Calculated properties

## LiYS₂ (lithium yttrium sulfide) (C2/m), P_S defect
the study of a defect (r2SCAN+rVV10, against HSE06's band edges) results
defect's formation energy in mid-gap, under the growth that favours it: 0.63 eV

## WTeO₆ (R-3), neutral V_O defect
r2SCAN results
change of the net moment by a vacancy: 0.00 μB

## Lu₂MnMo₂O₁₂ (lutetium manganese molybdenum oxide) (Pbcn)
HSE06 results
calculated least direct gap: 1.90 eV

## Co₆O₇ (cobalt oxide) (C2/m)
r2SCAN+U+rVV10 results
calculated least direct gap: 0.45 eV

## Ba₃₅GdSnGe₁₅O₄ (Pm)
r2SCAN results
formation energy: -0.92 eV per atom

## InNbMo₂O₆ (indium niobium molybdenum oxide) (P-1)
r2SCAN results
calculated band gap: 0.00 eV

## Ga₇MoSi₈O₂₈ (P1)
r2SCAN results
density: 4.35 g/cm³
energy above competing phases: 61 meV/atom
cohesive energy: 5.76 eV/atom

## bismuth titanate (Cc)
HSE06 results
volume: 12.9 Å³ per atom
experiment: Bi4Ti3O12 (Fmmm): volume 12.97 Å³/atom (diffraction)

## GeNb₂Te₂Se₂(100) surface (P2₁/c)
r2SCAN+rVV10 results
ionization energy: 4.64 eV

## Sr₂Mg₄SbAs₃ (P-3m1)
HSE06 results
calculated band gap: 1.63 eV

## BaCa(O₂)₂ (C2/m)
the study of doping limits (r2SCAN, against HSE06's band edges) results
n-type doping limit below the conduction-band bottom: 2.70 eV

## Mg₆Zn₇GaTe₇Se₇(10-11) surface (R3)
r2SCAN results
surface energy: 0.47 J/m²

## LaZnAsO (Cmcm)
HSE06 results
calculated band gap: 0.00 eV
experiment: LaZnAsO (phase not stated): band gap 1.5 eV (approximate)

## CaNi₂Al₃ intermetallic (P6/mmm)
r2SCAN results
bulk modulus: 102 GPa

## Pd₂GeIrTe₂(001) surface (Pnma), slab: large
RPBE results
adsorption energy of H by RPBE: -0.08 eV
adsorption energy of S by RPBE: 0.11 eV
adsorption energy of H less that of S by RPBE: -0.19 eV

## BaSrCuMgO2SeF (P4/nmm)
HSE06+D3 results
calculated band gap: 3.01 eV

## BaNbCN (P4/nmm)
PBEsol results
bulk modulus: 116 GPa

## ErNb₄Se₈ (erbium niobium selenide) (P6₃/mmc)
r2SCAN+rVV10 results
formation energy: -1.27 eV per atom

## NaBa₂Y₃Ag₃Te₉ (Cmcm)
r2SCAN results
magnetic moment: 0.00 μB per atom

## AlSF (P4₂/mmc)
PBEsol results
volume: 14.1 Å³ per atom

## Cs₂AgVTe₄ (cesium silver vanadium telluride) (Fddd)
DD-r2SCANH with spin-orbit coupling results
calculated band gap: 1.28 eV

## cubic CuIr₂S₄(100) surface
r2SCAN+rVV10 results
surface energy: 1.14 J/m²

## TaNb₄S₄ (tantalum niobium sulfide) (R3m)
r2SCAN results
volume: 15.9 Å³ per atom

## Sc₂Mg₂Zr₄Nb₂Al₉ (P-6m2)
r2SCAN results
shear modulus: 82 GPa
Young's modulus: 195 GPa